According to PBE+D3, norsethite MgBaC₂O₆ [R3̄m] has a CBM effective mass of 0.98 mₑ. According to r²SCAN, AlSc₃N₄ [P4/mmm] has a Voigt–Reuss–Hill shear modulus of 170.6 GPa, an isotropic Young's modulus in the Voigt–Reuss–Hill (VRH) scheme of 405.4 GPa, a second-order elastic constant C11 of 449.3 GPa, a second-order elastic constant C12 of 66.67 GPa and a second-order elastic constant C13 of 125.6 GPa. At the GGA-PBEsol level, InScN₂ [R3̄m] shows a second-order elastic constant C13 of 102.2 GPa, a second-order elastic constant C33 of 358.8 GPa and a second-order elastic constant C44 of 85.81 GPa. According to GGA-PBEsol, Mn₂YLaO₆ [P3̄m1] has a net magnetization of 0.80 μB per atom. According to GGA-PBE, NiCo₂Si₆ [I4/mmm] ((001) in-plane biaxial strain of +1.2%) has a cell length a of 3.844 Å, a cell length c of 15.91 Å, a calculated density of 4.874 g/cm^3, an average nearest-neighbor distance of 2.322 Å, a smallest first-neighbour distance of nickel of 2.352 Å and a longest Ni–X distance (X = first-shell neighbor) of 2.352 Å. At the r²SCAN level, Cu₆Pt [R3̄m] (at a pressure of 2.5 GPa) shows a mean atomic volume of 12.1 Å³ per atom. According to GW (G0W0 from PBE), AlGaInP₃ [P3m1] has a calculated Eg (direct) of 1.712 eV. At the SevenNet-l3i5 (machine-learned potential) level, Hf₂PbSrO₆ [Fm3̄m] shows a formation enthalpy of -2.96 eV atom⁻¹. According to rVV10, GeSb₂S₂Te₂ [R3m] ((0001) in-plane biaxial strain of +3%) has a strain along the (0001) plane normal of -3.254 %. At the GGA-PBE level, B27 iron monoboride ((001) in-plane biaxial strain of +1%) shows a cell length a of 5.498 Å, a length of lattice vector b of 2.977 Å, a cell length c of 3.975 Å, a calculated density of 6.804 g/cm^3, an average nearest-neighbor distance of 1.969 Å and a smallest first-neighbour distance of boron of 1.800 Å. In experiments on FeB (Pnma), a = 5.501, b = 2.948, c = 4.06 Å (powder X-ray diffraction, on the paper's own axes). In experiments on unstrained FeB (Pnma), the density is 6.75 g/cm³. At the r2SCAN+SOC level, a freestanding sheet of Ti₂S₃Se shows an E_vac − E_VBM of 5.69 eV. At the GGA-PBEsol level, Ru₂BaSrO₆ [Fm3̄m] shows a density of states N(E) averaged over approximately EF ± 0.2 eV of 0.582 states/eV per atom and a spin polarisation of the electronic states near the Fermi level of 11.61 %. At the PET-OMAD-S (machine-learned potential) level, GaRbCs₂F₆ [Fm3̄m] shows a bulk modulus B of 37 GPa. According to GGA-PBE, Hf₂SrCaO₆ [Pmm2] (lattice fixed to that of CaSrTi₂O₆) has an average nearest-neighbor distance of 2.056 Å and a ⟨d⟩ from the Hf site to its 5 NNs of 1.961 Å. At the GGA-PBEsol level, VTaSe₅ [P2/m] shows a net magnetization of 0.09 μB per atom. At the HSE06@PBE level, ZnSnO3 [C2/m] shows a calculated VBM–CBM gap of 3.47 eV. In the lab, ZnSnO3 (phase not stated) shows a band gap of 3.5 eV (1e+20 carriers per cm³).